Experiment gives InGaS3 (P61) a band gap of 2.73 eV (imaging spectroscopic ellipsometry). According to HSE06@PBE, InGaS3 [R3c] has a calculated smallest valence-to-conduction band gap at the same k-point of 1.315 eV.

In experiments on bulk PbO (P4/nmm), the smallest direct gap is 2.84 eV (300 K, optical absorption). According to PBE+D3(BJ), a 2D sheet of beta-PbO [Pbcm] (1-layer) has a calculated smallest valence-to-conduction band gap at the same k-point of 2.848 eV.

At the PBE+D3(BJ) level, a sheet of CuGaBr4 [P2/m] (3 layers) shows a calculated smallest valence-to-conduction band gap at the same k-point of 0.354 eV.

According to SCAN, the (010) facet of Al2GeSiO7 [Cm] (slab thickness = 3.9 Å) has a calculated smallest valence-to-conduction band gap at the same k-point of 1.739 eV.

Experimentally, bulk NaI (rock salt, Fm-3m) has a band gap of 5.9 eV (mostly low-temperature values). According to HSE06 hybrid DFT, the (001) facet of NaI [Fm-3m] (slab thickness = 12.8 Å) has a calculated smallest valence-to-conduction band gap at the same k-point of 4.779 eV.

At the DFT (PBEsol) level, a (110)-oriented film of GaP (approximately 10 Å thick, with As on the outermost P sites) shows a calculated smallest valence-to-conduction band gap at the same k-point of 1.449 eV.

At the r2SCAN meta-GGA level, the (100) surface of B3NP2 [Imm2] (9.0 Å film) shows a calculated smallest valence-to-conduction band gap at the same k-point of 1.752 eV.

Experiment gives GaAlO3 (alloy, R-3c) a band gap of 6.45 eV (film, XPS energy-loss onset). According to DFT (PBE), the (001) surface of monoclinic GaAlO3 [C2/m] (5.6 Å film) has a calculated smallest valence-to-conduction band gap at the same k-point of 2.135 eV.

According to HSE06 hybrid DFT, the (11-20) facet of Zn2AsBr [R3m] (slab thickness = 4.1 Å) has a calculated smallest valence-to-conduction band gap at the same k-point of 3.622 eV.

At the HSE06 hybrid DFT level, Na3Cl2I [P-3m1] shows a calculated smallest valence-to-conduction band gap at the same k-point of 4.024 eV.

Experimentally, BN (hexagonal (h-BN), P63/mmc) has a smallest direct gap of 6.45 eV (film, doped, 300 K, photocurrent excitation spectroscopy). According to rev-vdW-DF2, a sheet of BN [P-6m2] (5 layers) has a calculated smallest valence-to-conduction band gap at the same k-point of 4.439 eV.

According to HSE06@PBE, the (100) facet of LiP5 [Pna21] (slab thickness = 5.2 Å) has a calculated smallest valence-to-conduction band gap at the same k-point of 1.394 eV.

At the r2SCAN+D3(BJ) level, a 2D sheet of InGa2Se3 [Cm] (1-layer) shows a calculated smallest valence-to-conduction band gap at the same k-point of 2.268 eV.

At the r2SCAN meta-GGA level, C2Si [P3m1] shows a calculated smallest valence-to-conduction band gap at the same k-point of 3.191 eV.

According to r2SCAN+D3(BJ), a 2D sheet of Sn3S2Se4 [R3] (1-layer) has a calculated smallest valence-to-conduction band gap at the same k-point of 1.657 eV.

According to DFT-LDA, a 2D sheet of Hf2ZrS6 [P-31m] (thickness of 4 layers) has a calculated smallest valence-to-conduction band gap at the same k-point of 1.438 eV.

According to PBE+D3, InGaS2 [P-3m1] has a calculated smallest valence-to-conduction band gap at the same k-point of 1.094 eV.

At the DFT-LDA level, the (11-20) facet of InGaAsSb [R3m] (slab thickness = 8.8 Å) shows a calculated smallest valence-to-conduction band gap at the same k-point of 0.744 eV.

At the PW91 level, ZrSiO4 [F-43m] shows a calculated smallest valence-to-conduction band gap at the same k-point of 4.943 eV.

In the lab, bulk SiO2 (P42/mnm) shows an optical gap of 8.75 eV (single crystal, 290 K, optical absorption threshold). According to DFT (PBEsol), the (10-10) facet of alpha-quartz SiO2 (slab thickness = 5.7 Å) has a calculated smallest valence-to-conduction band gap at the same k-point of 3.453 eV.

At the HSE06 hybrid DFT level, K4BePAs [R3m] shows a calculated smallest valence-to-conduction band gap at the same k-point of 1.676 eV.

At the PBE0@PBE level, HfZrS4 [C2/m] shows a calculated smallest valence-to-conduction band gap at the same k-point of 2.333 eV.

When Sr2MgB2O6 (C2/m) is measured, the optical gap is 7.21 eV (single crystal, UV cut-off edge in transmission). At the r2SCAN+rVV10 level, Sr2MgB2O6 [C2/m] shows a calculated smallest valence-to-conduction band gap at the same k-point of 5.193 eV.

At the revPBE+D3(BJ) level, a 2D sheet of GeAsSe [Pnna] (thickness of 3 layers) shows a calculated smallest valence-to-conduction band gap at the same k-point of 1.683 eV.